DFT results

PET-OMat-S (machine-learned potential) gives a Mg_{In} center (site 2 of 2) in In₂GaP₃ (indium gallium phosphide) (P3m1) (1 in 8) a substitution energy of -0.05 eV. r2SCAN predicts that a V_{S}⁰ center in millerite (nickel(II) sulfide) (R3m) (30-atom cell, Ni-rich) (remark: doubtful: it includes the strain energy of another functional's geometry) has a formation energy E_f of 0.85 eV. PBE gives a (001) thin film of indium tantalate (InTaO₄) (about 8 Å thick) an E_vac − E_CBM of 3.92 eV. WC gives Nb substituting for V in Pt2Mo-type VNi2 (Immm) (under -0.5% of biaxial strain in the (100) plane, 20% Nb) a density of electronic states g(E) within roughly 0.4 eV on either side of the Fermi level of 0.848 states/eV per atom. PW91 predicts that a (100) slab of La₂NiS₄ (lanthanum nickel sulfide) (I4/mmm) (7.0 Å film) has a density of electronic states g(E) within roughly 0.2 eV on either side of the Fermi level of 0.561 states/eV per atom, a spin polarisation of the electronic states near the Fermi level of -46.81 % and a highest spin moment of any atom of 0.599 Bohr magnetons. PET-MAD-S 1.6 (machine-learned potential) predicts that Ga₂Al₃PAs₄ (I4̄m2) has an elastic stiffness c44 of 53.52 GPa. PBE gives Te substituting for Cl in rock-salt KCl (Fm-3m) (1 in 16) a net spin magnetisation per cell of 0.998 Bohr magnetons and a highest spin moment of any atom of 0.427 Bohr magnetons. PBEsol gives a (110) slab of TiTaSi₄ (titanium tantalum silicide) (C2/m) (3.4 Å film) a calculated VBM–CBM gap of 0.00 eV. In the lab, Cs2SnBrI5 (alloy, Fm-3m) shows an optical gap of 1.38 eV (film, UV-vis-NIR absorption edge). PBE0 gives a Nb_{Sn} center in Cs₂SnBrI₅ (I4mm) (1 in 4) (remark: doubtful) a calculated largest Eg near the Fermi energy of 1.536 eV. PBE+D3(BJ) gives Ti substituting for Hf in HfSnS2Se2 (Pm) (1 in 4) a substitution energy of 0.88 eV. PBEsol predicts that a V_{Si}⁰ center (next to 4 Ge) in SnSi₂CGe₂ (P3m1) (24-atom cell, from the pure elements) has a formation energy E_f of 1.98 eV. PBEsol predicts that a (001) slab of C54 titanium disilicide (6.4 Å film) (remark: doubtful: it includes the strain energy of another functional's geometry) has a surface formation energy of 2.17 J m-2. PBEsol predicts that a (0001) slab of Pt-Ni compound Pt₂Ni (P3̄m1) (6.5 Å film) has a spin polarisation of the electronic states near the Fermi level of -72.74 % and a highest spin moment of any atom of 1.040 Bohr magnetons. Experiment gives SnSSe (alloy, P-3m1) a band gap of 1.59 eV (nanostructure, diffuse reflectance). HSE06@PBE predicts that SnSSe (C2/m) has a calculated VBM–CBM gap of 1.36 eV. HSEsol gives a 2D form of PbHgSeTe (P6₃mc) (2 layers) (remark: doubtful: the step to a band edge, which was taken from another method's bands, may not hold here) a calculated VBM–CBM gap of 0.52 eV. PBE gives GaVC₂ (gallium vanadium carbide) (P3m1) (remark: doubtful: it includes the strain energy of another functional's geometry) a formation energy from the elements of 0.40 eV atom⁻¹.